First-principles data

N12-SX run on MgCdZnTe3 in P63mc, No. 186 finished: calculated Eg (direct) = 1.894 eV
vdW-DF3-opt2 run on NaAgZnSnS4 in I-4, No. 82 finished: calculated Eg (direct) = 0.758 eV
r2SCAN run on SiGe in R-3m finished: calculated Eg (direct) = 0.816 eV
r2SCAN+SOC run on HgZnSeTe in I212121, No. 24, P = 8 GPa finished: calculated Eg (direct) = 0.541 eV
rev-vdW-DF2 run on Sc4Ge2Br3Cl in Cm, No. 8, lattice parameters set to Y4Ge2Br3Cl values finished: calculated Eg (direct) = 0.289 eV
r2SCAN0+SOC run on BaPtWO6 in P312, No. 149 finished: calculated Eg (direct) = 4.128 eV
HSE06 run on Ba2ScTaO6 in Fm-3m, on the lattice of Ba2FeTaO6 finished: calculated Eg (direct) = 4.799 eV; vs lab value: unstrained Ba2ScTaO6 (Fm-3m): band gap 4.66 eV (powder, diffuse reflectance)
r2SCAN0 run on TlTaF6 in Fm-3m, No. 225 finished: calculated Eg (direct) = 7.242 eV
DD-r2SCANH run on AuScS2 in R-3m, No. 166, lattice parameters set to AuAlS2 values finished: calculated Eg (direct) = 2.575 eV
HSE06 run on rock-salt GaN in Fm-3m, +4.5% biaxial strain in the (110) plane finished: calculated Eg (direct) = 2.852 eV, strain energy per atom = 63.03 meV/atom, mean biaxial stress (tension positive) = 22.38 GPa; vs lab value: unstrained GaN (wurtzite, P63mc): band gap 3.4 eV (at Γ)
PBEsol run on ZnAlAsS in R3m, No. 160, (10-10)-plane biaxial strain: +1% finished: calculated Eg (direct) = 1.056 eV
HSE06 run on CdAsP in C2, No. 5 finished: calculated Eg (direct) = 1.767 eV
PBEsol run on AgGaSTe in I212121, No. 24 finished: calculated Eg (direct) = 0.511 eV
PBEsol run on zinc-blende cadmium(II) telluride, (111)-plane biaxial strain: +1% finished: calculated Eg (direct) = 0.552 eV; vs lab value: unstrained CdTe (zinc blende, F-43m): band gap 1.47 eV (298 K)
r2SCAN run on Sr4Mg2BiAsSb2 in Pm, No. 6, lattice parameters set to Ba4Mg2BiAsSb2 values finished: calculated Eg (direct) = 1.266 eV
evGW@r2SCAN run on silyl bromide in Cmc21, No. 36, P = 2 GPa finished: calculated Eg (direct) = 8.185 eV